tetragonal LiCu2P2 in I4/mmm, no. 139 by PBEsol -> single-crystal elastic constant C33 221.8 GPa, single-crystal elastic constant C44 42.79 GPa, Poisson's ratio (Voigt–Reuss–Hill average) 0.327, longitudinal wave velocity of the polycrystalline aggregate 5.781 km/s, S-wave velocity of the polycrystalline material 2.933 km/s, θD^el 406.8 K
rhombohedral B5P3NSb in R3m, no. 160 by r2SCAN -> density of states N(E) averaged over approximately EF ± 0.2 eV 0.050 states/eV per atom
orthorhombic Hg4Se2STe in Amm2, no. 38 by SevenNet-l3i5+D3(BJ) (machine-learned potential) -> heat of formation -0.15 eV per atom
orthorhombic Ta4Nb4MnFe in Cmmm, no. 65, [010] axis strained by +2.4%, remaining dimensions unchanged by PBEsol -> min. optical phonon freq. at Γ (imag. as negative) 74.62 cm-1
ZnCd4S2Te3 in R3m by LDA -> heat of formation -0.47 eV per atom
CsMgZnBO3Br2 in R3 by HSE06 -> computed band gap Eg 5.50 eV
tetragonal BaCaW2S8 in I-4, no. 82 by PBEsol (remark: doubtful: the cell and its end members may not have kept one structure) -> E_mix (ref. BaWS4 and CaWS4, both I41/a) 12.38 meV per atom
rhombohedral Hf2V3Co in R-3m, no. 166 by vdW-DF-C09 -> computed band gap Eg 0.00 eV
monoclinic VBiO4 in C2/c, no. 15 by HSE06 -> heat of formation -1.95 eV per atom
rhombohedral Sc2PbSnO6 in R3, no. 146, (0001) in-plane biaxial strain of +2% by HSE06 -> cell volume per atom 13.3 Å3/atom
tetragonal Ba2PtZnN in P4/mmm, no. 123 by HSE06 -> density of states N(E) averaged over approximately EF ± 0.2 eV 0.543 states/eV per atom
trigonal GaSiSb in P-3m1, no. 164, in the GaGeSb lattice by HSE06 -> computed band gap Eg 0.00 eV
rhombohedral In4AlSb5 in R3m, no. 160 by HSE06 -> computed band gap Eg 0.60 eV
orthorhombic Sr2Cu2Al in Immm, no. 71, in the Sr2Zn2Al lattice by optB86b-vdW -> computed band gap Eg 0.00 eV
NaGa4 in I4/mmm by MS-B86bl -> cell volume per atom 20.1 Å3/atom; vs experiment: volume 19.96 Å³/atom (diffraction)
rhombohedral ZrNb2Si2C5 in R3m, no. 160 by PBEsol -> min. optical phonon freq. at Γ (imag. as negative) 35.97 cm-1
tetragonal BeMg3Se4 in I-42m, no. 121 by LAK -> electron effective mass 0.30 mₑ
tetragonal MoS3 in P4/ncc, no. 130 by r2SCAN+D3(BJ) -> cell volume per atom 23.6 Å3/atom
monoclinic Bi3Tl3Se2STe3 in Cm, no. 8 by PET-OMat-S (machine-learned potential) -> compression modulus 28 GPa
monoclinic ScSb3Se4Te2 in Cm, no. 8 by MACE-MPA-0+D3(BJ) (machine-learned potential) -> compression modulus 25 GPa
hexagonal HfVN2 in P-6, no. 174, in the NbVN2 lattice by r2SCAN -> density of states N(E) averaged over approximately EF ± 0.4 eV 0.594 states/eV per atom
orthorhombic Hg2Zn3S2Te3 in Imm2, no. 44 by r2SCAN+D3(BJ)-ATM -> harmonic mean of the directional hole effective masses 0.135 mₑ
cubic CaZrRhAl in F-43m, no. 216 by vdW-DF-cx -> cell volume per atom 18.0 Å3/atom
Hf2TlN in P63/mmc by PBEsol -> single-crystal elastic constant C33 241.7 GPa, single-crystal elastic constant C44 85.89 GPa, Poisson's ratio (Voigt–Reuss–Hill average) 0.267, longitudinal wave velocity of the polycrystalline aggregate 4.315 km/s, S-wave velocity of the polycrystalline material 2.432 km/s, θD^el 315.6 K
Li2Zn2AsP in Cm by r2SCANh -> computed band gap Eg 1.88 eV
monoclinic W2Se2STe in Cm, no. 8 by vdW-DF-C09 (remark: doubtful: it includes the strain energy of another functional's geometry) -> heat of formation -0.48 eV per atom
hexagonal ScInS2 in P63/mmc, no. 194 by rev-vdW-DF2 -> energy relative to the R3m phase -14.25 meV per atom
tetragonal TiNb2Si2 in P4/mbm, no. 127 by PBEsol (remark: without LO-TO splitting) -> highest optical phonon frequency at Γ 486 cm-1
half-Heusler ZrRuTe by LDA -> harmonic mean of the directional hole effective masses 0.720 mₑ
Ni3Au3Pd2 in C222 by EAM (force field) -> cell volume per atom 14.4 Å3/atom
trigonal ScIn2N3 in P3m1, no. 156 by PBEsol (remark: without LO-TO splitting) -> highest optical phonon frequency at Γ 616 cm-1
rhombohedral BaCaS2 in R-3m, no. 166, in the SrCaS2 lattice by LDA -> computed band gap Eg 1.67 eV